Computed values

At the HSE06, as a correction to r2SCAN level, the (101) black orthorhombic cesium lead iodide surface shows a HSE06 electron affinity of 3.08 eV and an ionization energy of the lowest-energy surface (HSE06) of 6.32 eV. Experimentally, CsPbI3 (orthorhombic perovskite, Pnma) has an ionisation energy of 6.25 eV (film, UPS with fitted band onset).

At the r²SCAN level, CaBi2O4 (C2/m) shows a density ρ of 7.15 g/cm^3, an energy above the convex hull of competing phases of 27 meV/atom and a cohesive energy per atom of 4.42 eV per atom.

At the r²SCAN level, Ge4 Sc2 W3 (Pnma, no. 62) shows a modulus of rigidity of 93 GPa and a modulus of elasticity in tension of 237 GPa.

At the r2SCAN+U level, germanium dioxide (C2/m, no. 12) shows an average volume per atom of 9.8 Å3/atom. In the lab, GeO2 (P42/mnm) shows a volume of 9.26 Å³/atom (diffraction).